optB88-vdW run on KCo2Zn9 (#191) finished: volume per atom = 17.8 Å3/atom
DFT (r2SCAN) run on HgInGaTe4 (#82) finished: volume per atom = 34.9 Å3/atom
DFT-PBEsol run on PbAlS2F (#123) finished: volume per atom = 17.2 Å3/atom
DFT (r2SCAN) run on Nb5Al2C3 (#166) finished: volume per atom = 13.9 Å3/atom
AM05 run on LiGaGe (#186), ε_biax = +2% in the (0001) plane finished: volume per atom = 17.7 Å3/atom; vs observed: unstrained LiGaGe (P63mc): volume 17.07 Å³/atom (diffraction)
MACE-MPA-0 (machine-learned potential) run on scandium tantalate (#65), ε_biax = -2.4% in the (001) plane finished: volume per atom = 11.8 Å3/atom
optB86b-vdW run on CuPt-ordered In0.5Ga0.5Sb (#160) finished: volume per atom = 32.4 Å3/atom
DFT-PBE run on tin (#74), ε_biax = -1.5% in the (001) plane finished: volume per atom = 28.3 Å3/atom; vs observed: unstrained Sn (I41/amd): volume 27.06 Å³/atom (298 K, diffraction)